Computed values

C3 Ta2 Zr1 in Immm, No. 71 | r2SCAN meta-GGA | density of states within about 0.4 eV of the Fermi level: 0.271 states/eV per atom
CoNi2Cu2 in R-3m, -0.5% biaxial strain in the (10-10) plane | EAM (force field) | volume: 11.2 Å³/atom
C6 Ta5 Ti1 in P$\bar{3}$m1, No. 164 | GGA-PBEsol | formation energy: -0.74 eV/atom
Cu1 Li1 S1 in P6$_3$/mmc, No. 194, +2% (0001) biaxial strain | GGA-PBE (remark: doubtful) | mean electronic relative permittivity: 8.839 | long-wavelength refractive index (mean over directions): 2.973
Co3 F6 Hg1 O1 in Cmc2$_1$, No. 36 | PBE+U | volume: 12.4 Å³/atom
Mo1 O4 W1 in P$\bar{6}$m2, No. 187, (0001)-plane biaxial strain: +2%, cell clamped out of plane | PBE+D3(BJ) | energy relative to the unstrained cell: 18.06 meV/atom | mean in-plane stress, positive in tension: 12.41 GPa
CuAu-ordered AlGaAs$_2$ | GGA-PBE (remark: without LO-TO splitting) | highest zone-center phonon frequency: 358 cm-1
K2NiFeF7 in Imma | PBE+U | lattice constant a: 7.608 Å | lattice constant b: 10.68 Å | lattice constant c: 8.049 Å
Ag1 Pb3 in I4/mmm, No. 139, +0.75% (100) biaxial strain | GGA-PBEsol | density of states within about 0.2 eV of the Fermi level: 0.414 states/eV per atom | mean Fermi velocity: 9.954 10⁵ m/s | energy relative to the unstrained cell: 0.223 meV/atom | mean in-plane stress, positive in tension: 0.093 GPa
BaSrTi2O6 in P4/mmm, +1.5% shear strain between [110] and [001] | GGA-PBEsol (remark: doubtful) | hole mass (harmonic mean over directions): 1.146 m_e
Cd1 Hg1 S2 in P3m1, No. 156, P3m1-type order, 33% pairs of dissimilar atoms | GGA-PBEsol | lattice constant a: 4.146 Å | lattice constant c: 20.24 Å | density: 6.234 g/cm³ | mean distance to the nearest neighbour: 2.532 Å
AgNa3O2 in R-3m | PBE+U+D3(BJ) (remark: doubtful) | hole mass (harmonic mean over directions): 2.935 m_e
F7 Mn1 Na2 Pd1 in Imma, No. 74 | PBE+U | lattice constant a: 7.708 Å | lattice constant b: 10.77 Å | lattice constant c: 7.511 Å
Cu1 P1 Sr1 in P6$_3$/mmc, No. 194 | rev-vdW-DF2 | volume: 20.9 Å³/atom
GeSb2Se4 in I-4m2 | GGA-PBE (remark: without LO-TO splitting) | highest zone-center phonon frequency: 128 cm-1
B2 iron monoaluminide | revPBE | density of states within about 0.2 eV of the Fermi level: 1.143 states/eV per atom | mean Fermi velocity: 2.974 10⁵ m/s | spin polarisation near the Fermi level: -77.56 % | largest spin moment on one atom: 0.758 μB; vs lab value: ordered moment = 0 μB (for Fe)
Al1 N3 Sc1 Y1 in Imm2, No. 44 | r2SCAN meta-GGA | lattice constant a: 3.152 Å | lattice constant b: 4.659 Å | lattice constant c: 9.499 Å | density: 4.830 g/cm³ | mean distance to the nearest neighbour: 2.157 Å | shortest distance from Y to its first shell of neighbours: 2.308 Å
BaAl4 in I4/mmm | SevenNet-l3i5 (machine-learned potential) | lowest optical phonon at the zone centre (negative if imaginary): 33.74 cm⁻¹
Ca1 Cu2 O2 in I4$_1$/amd, No. 141, +1% (001) biaxial strain | GGA-PBE | energy relative to the unstrained cell: -0.015 meV/atom
Al1 Cu3 In2 O6 in P$\bar{3}$m1, No. 164, +1% (10$\bar{1}$0) biaxial strain | GGA-PBE (remark: doubtful: the gap is so narrow that the bands may be inverted) | mean electron effective mass: 0.55 m_e
high quartz (silicon(IV) oxide), +2% (0001) biaxial strain | HSE06@PBE | calculated band gap: 7.30 eV; vs lab value: unstrained SiO2 (hexagonal, P3121): band gap = 8.9 eV (direct)
γ-elemental iron | EAM (force field) (remark: not the ground state) | shear modulus (Hill average): 12.38 GPa | Young's modulus (Hill average): 34.38 GPa | elastic constant C11: 68.84 GPa | elastic constant C12: 43.10 GPa | elastic constant C44: 12.06 GPa | Poisson's ratio (Hill average): 0.389; vs lab value: Young's modulus = 120 GPa (austenite (fcc), 1185 K, dynamic technique), C11 = 154 GPa (γ (fcc), single crystal, 1428 K, adiabatic, approximate), C12 = 122 GPa (fcc, 1428 K), C44 = 77 GPa (fcc, 1428 K); Fe (Im-3m): shear modulus = 80 GPa (average value for common material), Poisson's ratio = 0.291 (treated as isotropic solid)
Eu1 O6 Pb1 Ti2 in P4/mmm, No. 123 | MACE-MPA-0 (machine-learned potential) | shear modulus (Hill average): 96.43 GPa | Young's modulus (Hill average): 245.2 GPa | elastic constant C11: 305.9 GPa | elastic constant C12: 116.8 GPa | elastic constant C13: 114.2 GPa | elastic constant C33: 307.2 GPa
Fe1 P1 Te3, sheet, in-plane uniaxial ε = +2%, ⊥ shortest lattice translation | GGA-PBEsol | electron affinity: 4.70 eV